Simulation summary

[PET-OMAD-S (machine-learned potential)] ZrNbSiGe in Pmm2: cell volume per atom = 17.2 A^3/atom
[DFT (PBE)] HfTi3N4 in P4/mmm: cell volume per atom = 10.2 A^3/atom
[r2SCAN meta-GGA] Cd3Hg3S5Se in P3m1, -3% biaxial strain in the (0001) plane: cell volume per atom = 25.5 A^3/atom
[DFT (PBE)] BiTiO3 in R3m: cell volume per atom = 12.9 A^3/atom
[PET-OMat-S (machine-learned potential)] LaGaSb2 in C2221: cell volume per atom = 28.2 A^3/atom
[DFT (PBEsol)] Cd3HgS3Se in Pm: cell volume per atom = 25.8 A^3/atom
[DFT (PBE)] PbCdH4 in P4/mmm: cell volume per atom = 12.7 A^3/atom
[r2SCAN meta-GGA] C15 ZrV2 in Fd-3m: cell volume per atom = 16.4 A^3/atom; vs measured: volume 17.09 Å³/atom (diffraction)
[DFT-LDA] Ga2AsCl in P-6m2: cell volume per atom = 27.4 A^3/atom
[DFT (PBEsol)] Zn3Hg3Se2Te4 in P3m1: cell volume per atom = 29.2 A^3/atom
[PET-OMAD-S (machine-learned potential)] CdAgPO4 in Cmcm: cell volume per atom = 12.4 A^3/atom
[DFT (PBE)] Be5ZnO6 in Cm, -1% biaxial strain in the (001) plane: cell volume per atom = 7.7 A^3/atom